crystal & symmetry & system & theory & remark & result & measured \\
\hline
RbK2LaI6 & R3 & neutral La-on-K antisite (site 2 of 2), 30-atom cell & PBE0 & - & theoretical widest band gap in the vicinity of the Fermi level 3.585 eV; theoretical E$_{gap}$ (HOMO-LUMO) 1.202 eV & - \\
CaB2SiO6 & R-3 & Ga substituting for B, 12.5% Ga & HSE06 & - & theoretical widest band gap in the vicinity of the Fermi level 7.017 eV; theoretical E$_{gap}$ (HOMO-LUMO) 7.017 eV & - \\
PdFr$_{2}$Se$_{2}$ & Immm & point defect As$_{Se}$, 1 in 14 & MN15 & - & theoretical widest band gap in the vicinity of the Fermi level 2.604 eV; theoretical E$_{gap}$ (HOMO-LUMO) 2.604 eV; total spin moment m$_{s}$ of the cell 1 Bohr magnetons; largest single-site spin moment (m$_{max}$) 0.367 Bohr magnetons & - \\
stannite copper cadmium germanium selenide & I$\bar{4}$2m & point defect Ru$_{Cu}$, 25% Ru & TASK & - & theoretical widest band gap in the vicinity of the Fermi level 0.528 eV; theoretical E$_{gap}$ (HOMO-LUMO) 0.000 eV & undoped Cu2CdGeSe4 (I-42m): band gap = 1.14 eV (powder, external quantum efficiency edge) \\
In4P3As & Pmm2 & - & CAM-B3LYP & - & theoretical widest band gap in the vicinity of the Fermi level 3.294 eV; theoretical E$_{gap}$ (HOMO-LUMO) 3.294 eV & - \\
NiBF$_{5}$ & C2/c & point defect S$_{F}$ (site 1 of 3), 1 in 20 & r2SCAN+rVV10 & not the ground state & theoretical widest band gap in the vicinity of the Fermi level 1.513 eV; theoretical E$_{gap}$ (HOMO-LUMO) 1.513 eV & - \\
InSc$_{5}$Y$_{2}$N$_{8}$ & R3m & point defect V$_{Sc}^{0}$ (site 2 of 5), 48-atom cell & HSE06 & doubtful: the moment doesn't fit the electron count, so bands are partly filled on this k-mesh & theoretical widest band gap in the vicinity of the Fermi level 1.057 eV; theoretical E$_{gap}$ (HOMO-LUMO) 0.000 eV; total spin moment m$_{s}$ of the cell 2.5 Bohr magnetons; largest single-site spin moment (m$_{max}$) 0.480 Bohr magnetons & - \\
SnGeO4 & C2/m & neutral O vacancy (next to 1 Ge and 2 Sn), 36-atom cell & HSE06 & - & theoretical widest band gap in the vicinity of the Fermi level 2.840 eV; theoretical E$_{gap}$ (HOMO-LUMO) 2.840 eV & - \\